- BaSrZn4In2Ga2 (space group Amm2), on the lattice of BaSrMg4In2Ga2: GGA-PBEsol (remark: without LO-TO splitting) top optical phonon 150 cm⁻¹
- Al4PSb3 (space group R3m): PET-OMAD-S (machine-learned potential) (remark: without LO-TO splitting) top optical phonon 409 cm⁻¹
- CaAuZn2Si (space group I4mm): r²SCAN (remark: without LO-TO splitting) top optical phonon 336 cm⁻¹
- Ba2Ag3Ga (space group Pmm2): LDA (remark: without LO-TO splitting) top optical phonon 177 cm⁻¹
- Ge2STe (space group R3m), at 2 GPa: r2SCAN+rVV10 (remark: without LO-TO splitting) top optical phonon 230 cm⁻¹
- zincblende BP, +4.5% shear strain between [110] and [001]: AM05 (remark: without LO-TO splitting) top optical phonon 849 cm⁻¹ [measured: unstrained BP (zinc blende, F-43m): highest zone-centre phonon 794 cm⁻¹ (300 K, Raman scattering)]
- Cd4ZnTe5 (space group Imm2): GGA-PBEsol (remark: without LO-TO splitting) top optical phonon 175 cm⁻¹
- Ti3MoIr2 (space group Cmmm): HSE06 (remark: without LO-TO splitting) top optical phonon 310 cm⁻¹
- CuTe (space group R3m): r²SCAN (remark: without LO-TO splitting) top optical phonon 172 cm⁻¹
- LiLa2CuO2Te2 (space group P-4m2): r2SCAN+D4 (remark: without LO-TO splitting) top optical phonon 429 cm⁻¹
- rhombohedral LaAlO3 (space group R-3c), -1.6% uniaxial strain along [0001]: r²SCAN (remark: without LO-TO splitting) top optical phonon 777 cm⁻¹
- BaN6 (space group Fddd): GGA-PBEsol (remark: without LO-TO splitting) top optical phonon 2151 cm⁻¹